First-principles data

crystal & space group & case & functional & remark & formation enthalpy [eV/atom] & expt. \\
\hline
ScTi$_3$Bi$_2$P$_2$ & P$\bar{3}$m1 & P3m1 ordering, 2% unlike pairs & AM05 & doubtful: it includes the strain energy of another functional's geometry & -0.9 & - \\
Ta5Nb & P-3m1 & - & HSE & doubtful: it includes the strain energy of another functional's geometry & 0.0 & - \\
InS & Pm$\bar{3}$m & - & r²SCAN & - & -0.3 & InS (Pnnm): formation enthalpy = -140.6 kJ/mol, or -0.7286 eV/atom (298 K) \\
Fe$_3$Al & I4/mmm & FM ordering & OFR2 & doubtful: it includes the strain energy of another functional's geometry & -0.2 & Fe3Al (Fm-3m): formation enthalpy = -78 kJ/mol, or -0.202 eV/atom (assessed experimental data) \\
RuAuCd$_2$In$_2$ & P4/mmm & - & HSE & - & 0.0 & - \\
Ba$_2$NiSi$_3$ & P$\bar{6}$2m & - & GGA-PBEsol & - & -0.6 & - \\
Cd3Sn2Se2Te3 & C2/m & - & LDA & - & -0.3 & - \\
Hf$_3$Sb$_4$ & I4/mmm & - & GGA-PBEsol & - & -0.5 & - \\
Lu$_3$Ta$_2$N$_5$O$_2$ & I4/mmm & - & r²SCAN & - & -2.0 & - \\
Mg$_2$ZnBN$_3$ & P6$_3$/mmc & - & PET-OMat-S (machine-learned potential) & - & -0.8 & - \\
UCu2Si2 & P4/nmm & - & r²SCAN & doubtful: it includes the strain energy of another functional's geometry & -0.3 & - \\
WPt$_6$Ti$_5$ & Cmmm & - & HSE & - & -0.9 & - \\
Rb$_2$MnBr$_4$ & I4/mmm & - & LDA & not the ground state & -1.5 & - \\
TaMo$_2$S$_3$Se$_3$ & Cm & - & vdW-DF-C09 & doubtful: it includes the strain energy of another functional's geometry & -0.9 & - \\
Ti$_6$Co$_4$Si$_3$Ge$_3$ & Amm2 & - & SevenNet-0 (machine-learned potential) & - & -0.7 & - \\
Lu$_2$Pt$_5$Si$_2$ & P4/mmm & - & rev-vdW-DF2 & - & -1.1 & - \\
Pb$_5$S$_2$SeTe$_2$ & C2/m & - & GGA-PBEsol & - & -0.5 & - \\
PdSn$_3$P$_4$ & I$\bar{4}$2m & - & optB86b-vdW & doubtful: it includes the strain energy of another functional's geometry & -0.1 & - \\
V3IrRh & Cmmm & - & PET-OMat-S (machine-learned potential) & - & -0.3 & - \\
MgSnZn2O4 & Pmm2 & - & WC & doubtful: it includes the strain energy of another functional's geometry & -1.6 & - \\
C$_6$H$_{22}$Cl$_4$N$_2$Sn & P$\bar{1}$ & - & PBEsol+D3(BJ) & doubtful: it includes the strain energy of another functional's geometry & -0.4 & - \\
BaSrGe$_4$O$_6$ & Amm2 & - & optB88-vdW & doubtful: it includes the strain energy of another functional's geometry & -2.0 & - \\
PbHgSe2 & P4/mmm & - & r2SCAN+rVV10 & doubtful: it includes the strain energy of another functional's geometry & -0.1 & - \\
La2PdCuO6 & R-3 & - & SOGGA & doubtful: it includes the strain energy of another functional's geometry & -2.1 & - \\
Be$_3$Hg$_5$S$_7$Se & P3m1 & - & SG4 & - & -0.3 & - \\
SrIrRhO6 & P-31m & - & MACE-MPA-0 (machine-learned potential) & - & -1.4 & - \\
Mn$_5$Al$_6$ & Immm & - & r2SCAN+rVV10 & - & -0.3 & - \\
Ir$_3$Al$_3$Si & R$\bar{3}$m & - & HSE & - & -0.8 & - \\
Zr$_5$BSn$_3$ & P6$_3$/mcm & - & SevenNet-0 (machine-learned potential) & - & -0.7 & - \\
Ti$_3$Co$_5$ & P4/mmm & - & GGA-PBEsol & - & -0.3 & - \\
RuAsP & P2/m & - & r²SCAN & - & -0.5 & - \\
ZnIr2Ge & Fm-3m & - & vdW-DF2 & - & 0.0 & - \\